Simulation summary

[PBEsol] kesterite copper zinc tin selenide: unit cell dimension a = 5.674 Å, unit cell dimension c = 11.30 Å; vs observed: a = 5.694, c = 11.353 Å (300 K, powder XRD)
[HSE06@PBE] magnesium silicon nitride, (110)-oriented slab, slab thickness of about 10 Å, surface indexed in the ordered cell: theoretical minimum direct band gap = 4.151 eV
[LDA] PbSiAs2 [R3m] (remark: doubtful: it includes the strain energy of another functional's geometry): formation energy per atom = 0.14 eV per atom
[SCAN] NaCl-type hafnium monocarbide, (001)-oriented surface, 11.5 Å thick: work function Φ = 4.24 eV; vs observed: HfC (Fm-3m): work function = 4.63 eV
[MEAM (force field)] Cu [Fm-3m], (111) surface, 16.8 Å film: surface energy σ = 1.17 J/m2; vs observed: Cu (fcc, Fm-3m): mean surface energy = 1.75 J/m²
[r2SCAN] Pd2Au [Immm], neutral Pd on the Au site (PdAu), Au-rich case, periodic cell with 27 atoms (remark: doubtful: it includes the strain energy of another functional's geometry): E_form = 0.23 eV
[LDA] LiAu3, (111)-oriented slab, about 9 Å thick, with palladium in place of the outermost gold: work function Φ = 4.94 eV
[revTPSS] B2 MnHg, neutral Mn on the Hg site (MnHg), 32-atom simulation cell: electronic DOS in a window of about ±0.4 eV centered on the Fermi energy = 0.624 states/eV per atom, spin polarization near EF = -8.47 %, total magnetic moment per cell = 3.803 μB, highest spin moment of any atom = 3.962 μB
[PBEsol] sodium cobalt oxide [Pmmn], (010)-oriented surface, 4.3 Å thick: average nearest-neighbour interatomic distance = 2.002 Å, distance between the top and bottom atomic planes of the slab = 2.528 Å, minimum interatomic distance = 1.866 Å
[revPBE] cubic perovskite strontium titanium oxide, N dopant on an O site (NO), 16.7% N doping: total magnetic moment per cell = 1 μB, highest spin moment of any atom = 0.719 μB
[BLYP+D3(BJ)] Ga2AlAs3 [Imm2], (010) surface, 18.3 Å film: ionization energy = 4.78 eV
[HSE06] SnS [Pnma], (010) surface, 8.1 Å film: E_vac − E_CBM = 3.81 eV; vs observed: SnS (Pnma): electron affinity = 3.65 eV (single crystal, 300 K, XPS and IPES)
[PBE+D3(BJ)] NbMoS4 [P-6m2], Bi dopant on a Mo site (BiMo), sublattice concentration 1/4: unit cell dimension a = 3.328 Å, unit cell dimension c = 11.82 Å, average nearest-neighbor distance at the 6-coordinate dopant site = 2.650 Å, ΔV/V (per-atom volumes) = 5.447 %
[MACE-MPA-0 (machine-learned potential)] TiSnSi2O8 [P3m1]: volume = 21.8 Å3/atom
[r²SCAN+D4] In5P3Sb2 [R3m], (11-20) surface, 4.3 Å film: ionization energy = 5.32 eV
[optB88-vdW] 2H-WTe2 [P63/mmc], sheet, 3 layers: E_vac − E_CBM = 3.72 eV
[PBEsol] ScInGaN3 [P3m1], Zn dopant on a Ga site (ZnGa), sublattice concentration 1/4 (remark: doubtful): total magnetic moment per cell = 0.232 μB, highest spin moment of any atom = 0.041 μB
[PBE] tungsten(IV) selenide, neutral missing Se atom (VSe) in a sheet, 36-atom simulation cell: geometric thickness (center to center of the outermost atoms) = 3.543 Å, mean radial displacement of the defect's first coordination shell (positive outward) = -0.054 Å, maximum change in position of a host atom = 0.158 Å
[PBEsol] TiAu2 [I4/mmm], (110) surface, 12.1 Å film: surface energy σ = 1.43 J/m2
[PBEsol] Y3FeCu [P63/m]: density ρ = 5.827 g cm⁻³, average nearest-neighbour interatomic distance = 2.791 Å, unit cell dimension a = 7.564 Å, unit cell dimension c = 4.442 Å, mean Cu–neighbor distance (2 nearest neighbors) = 2.221 Å, mean Fe–neighbor distance (2 nearest neighbors) = 2.964 Å
[SevenNet-0 (machine-learned potential)] Si3CGe2 [P3m1], (11-20) surface, 5.4 Å film: surface energy σ = 0.49 J/m2
[PBE+D3(BJ)] SnSSe [P3m1], As dopant on a S site (AsS) (site 3 of 3), sublattice concentration 1/12: unit cell dimension a = 3.771 Å, unit cell dimension c = 17.49 Å, average nearest-neighbor distance at the 3-coordinate dopant site = 2.701 Å, ΔV/V (per-atom volumes) = -0.711 %
[PBEsol] C15 MgZn2: unit cell dimension a = 7.250 Å
[PET-OMat-S (machine-learned potential)] Sn2GeSi3N8 [C2], Al dopant on a Si site (AlSi) (site 1 of 2), sublattice concentration 1/6: substitution energy = 0.69 eV
[GFN1-xTB (tight binding)] NbWSe4 [P-6m2], Cl substituting for Se (next to 3 Nb), 1 in 16: electronic DOS in a window of about ±0.4 eV centered on the Fermi energy = 0.438 states/eV per atom
[HSE06] InAlPAs [R3m], (11-20)-oriented surface, 6.1 Å thick: theoretical minimum direct band gap = 1.221 eV
[LDA] Hf2CN [P-1], Ta dopant on a Hf site (TaHf) (next to 2 C and 4 N), sublattice concentration 1/16 (remark: doubtful: it includes the strain energy of another functional's geometry): substitution energy = 1.38 eV
[PBE] Zn4S3O [P3m1] (remark: doubtful: it includes the strain energy of another functional's geometry): mixing energy relative to ZnO and ZnS in the P63mc structure = 89.28 meV atom⁻¹
[SevenNet-l3i5+D3(BJ) (machine-learned potential)] hafnium zirconate [I41/a], (110)-oriented surface, 7.1 Å thick: surface energy σ = 1.32 J/m2
[PBE+D3(BJ)] MoSeTe [R3m], 2D sheet, 3 ML (remark: doubtful): E_vac − E_CBM = 5.36 eV
[HSE06@PBE] ZnGa2S4, (101) film, about 9 Å thick (on the ordered crystal's own axes): theoretical minimum direct band gap = 3.216 eV
[vdW-DF-cx] Na2CoGaO4 [C2/m], (010)-oriented surface, 5.9 Å thick (remark: doubtful: it includes the strain energy of another functional's geometry): surface energy σ = 1.71 J/m2